Simulation summary

With GGA-PBEsol, we obtain for ordered CdSe0.5Te0.5 (space group R3m) ((0001) plane strained biaxially by +3%, remaining dimensions unchanged) a calculated bandgap energy of 0.2 eV.
With PET-MAD-S 1.6 (machine-learned potential), we obtain for As1 Ga1 In1 Sb1 (space group Pmm2) a lowest q = 0 optical phonon frequency ν_opt (minus sign if imaginary) of 57.81 1/cm.
With PET-OMAD-S (machine-learned potential), we obtain for Cd3 S1 Se1 Te1 (space group Cm) a Hill shear modulus of 14.71 GPa, an isotropic Young's modulus in the Voigt–Reuss–Hill (VRH) scheme of 40.15 GPa, a VRH Poisson's ratio of 0.365, a polycrystalline P-wave velocity of 3.530 km/s, a polycrystalline transverse sound velocity of 1.630 km/s and a θ_D^el of 178.4 K.
Calculations on B1 N2 Sc1 (space group R3) with LDA yield a hole effective mass (harmonic mean over directions) of 1.634 mₑ.
With GGA-PBE, we obtain for Nb3 Si4 Zr1 (space group Pm) a formation energy from the elements of -0.7 eV atom⁻¹.
Calculations on A15 Nb3Pt ((111) plane strained biaxially by -3%) with GGA-PBE yield a calculated bandgap energy of 0.0 eV. When unstrained Nb3Pt (A15, Pm-3n) is measured, the band gap is 0 eV (a metal, no gap).
With r²SCAN, we obtain for Al1 In1 O4 Zn1 (space group Imma) (+3.38% [100]/[001] shear strain) an average electron effective mass of 0.28 mₑ.
With SevenNet-0+D3(BJ) (machine-learned potential), we obtain for In2GaAlAs4 (space group R3m) a mean atomic volume of 26 A^3/atom.
With MACE-MPA-0 (machine-learned potential), we obtain for L12 NbRu3 a mean atomic volume of 15 A^3/atom.
Calculations on alpha-GeTe ((0001) plane strained biaxially by +0.75%) with LDA yield a mean atomic volume of 26 A^3/atom. As measured, unstrained GeTe (Fm-3m) has a volume of 27.16 Å³/atom (diffraction).
Calculations on ordered GeSe0.25Te0.75 (space group C2/m) with PET-MAD-S 1.6 (machine-learned potential) yield a lowest q = 0 optical phonon frequency ν_opt (minus sign if imaginary) of -111.1 1/cm.
With PET-OMat-S (machine-learned potential), we obtain for Ge2 Sb2 Te5 (space group Cm) a mean atomic volume of 32 A^3/atom.
With PBE+D3, we obtain for rock-salt SrS (space group Fm-3m) (at 6 GPa) an average electron effective mass of 0.42 mₑ.
With GGA-PBEsol, we obtain for Ta5VN6 (space group P-6) (-0.5% uniaxial strain along [1-100]) a mean atomic volume of 11 A^3/atom.
With GGA-PBE, we obtain for Fe1 Mn2 Pd1 (space group P4/mmm) (same cell size and shape as Mn2FeNi) a DOS at E_F of 1.014 states/eV per atom, an average band velocity magnitude at E_F of 2.709 10⁵ m/s, a spin polarisation of the electronic states near the Fermi level of 18.27 % and a largest local spin magnetic moment μ_spin of 2.777 μB.
Calculations on Si5 W3 Zr1 (space group Cm) with TPSS (remark: doubtful: it includes the strain energy of another functional's geometry) yield a formation energy from the elements of -0.3 eV atom⁻¹.
With PBE+U, we obtain for Rb4MnNi3F12 (space group R-3m) a largest local spin magnetic moment μ_spin of 4.660 μB.
Calculations on Fe3 Ni1 O4 (space group Pmmm) with GGA-PBEsol yield a mean atomic volume of 9 A^3/atom.
With HSE06@PBE, we obtain for Mo1 S4 Sn1 (space group P-6m2) (under 1.5 GPa pressure) a calculated E_g^dir of 1.739 eV.
Calculations on Br2 Cs3 I1 (space group P-6m2) with PBEsol+D3(BJ) yield a lowest q = 0 optical phonon frequency ν_opt (minus sign if imaginary) of 37.27 1/cm.
With PET-OMat-S (machine-learned potential), we obtain for Hf4 O12 Sn1 Zn3 (space group Im-3) (under uniaxial strain of +2.4% in the [110] direction) a mean atomic volume of 12 A^3/atom.
With GGA-PBEsol, we obtain for Be3HgS2Se2 (space group R3m) an average electron effective mass of 0.18 mₑ.
With GGA-PBEsol, we obtain for Pb2SbVO6 (space group Pmm2) a lattice parameter a of 3.983 Å, a cell parameter along the b axis of 7.793 Å, a unit cell dimension c of 4.647 Å, a mass density of 7.864 g/cm3 and an average nearest-neighbour interatomic distance of 2.004 Å.
With PBE+D3(BJ), we obtain for InAlSb2 (space group F-43m) a mean atomic volume of 32 A^3/atom.